Crystal	Space group	System	Functional	Remark	Result	experiment
BiInSe3	R3m	-	HSE06	-	theoretical energy gap 1.22 eV	BiInSe3 (alloy, R-3m): band gap 0.85 eV (film, optical)
Cu4ScO5	I4/m	-	r2SCAN+rVV10	-	ΔHf -1.37 eV per atom	-
Si2TeO7	Pa-3	-	r²SCAN	-	theoretical density 3.70 g/cm^3; E_compound − E_competing phases 53 meV per atom; crystal binding energy relative to isolated atoms 5.28 eV per atom	-
Na2O3Si	Pnma, orthorhombic	-	HSE06	-	theoretical energy gap 5.75 eV	-
ordered GeTe0.4S1.6	P-4, tetragonal	(101) slab	r²SCAN	may be polar	surface energy per unit area 0.29 J/m2	-
Cl2F3HOSn2	C2/m, monoclinic	-	r2SCAN+rVV10	-	net magnetic moment μ 0.00 μB/atom	-
CoNi3Si4	Pm, monoclinic	-	r²SCAN	-	cell volume per atom 11.8 Å³/atom	-
MoNiO9P2	Pnma, orthorhombic	-	r2SCAN+U	the magnetic order is undecided	net magnetic moment μ 0.15 μB/atom	-
PtRhSb	Pnma, orthorhombic	(101) slab	r²SCAN	-	surface energy per unit area 1.19 J/m2	-
As24KSc28Te8	P-3m1, trigonal	-	r2SCAN+rVV10	-	ΔHf -1.51 eV per atom	-
Ca2PtSi3	P6/mmm	(0001) surface	r²SCAN	-	surface energy per unit area 1.25 J/m2	-
Ge16Hf6ScTa	C2, monoclinic	-	PBEsol	-	modulus of rigidity 75 GPa; Young's modulus E 188 GPa	-
ordered Cd0.5Zn0.5GeN2	Pc, monoclinic	-	HSE06+D3	-	theoretical energy gap 2.90 eV	-
Sr3GaN3	P21/c	-	r2SCAN+rVV10	-	theoretical density 5.19 g/cm^3; E_compound − E_competing phases 27 meV per atom; crystal binding energy relative to isolated atoms 4.16 eV per atom	Sr3GaN3 (hexagonal, P63/m): density 4.616 g/cm³ (235 K, calculated from X-ray cell)
C40 NbSi2	P6222	slab: large	r²SCAN	−1.24 eV and −0.96 eV on other faces	nitrogen adsorption energy calculated with the r²SCAN functional -1.93 eV	-
Ba5BiNi2	I4/mcm, tetragonal	-	r²SCAN	-	theoretical density 5.58 g/cm^3; E_compound − E_competing phases 106 meV per atom; crystal binding energy relative to isolated atoms 3.01 eV per atom; density of states at the Fermi level 0.59 per eV per atom	-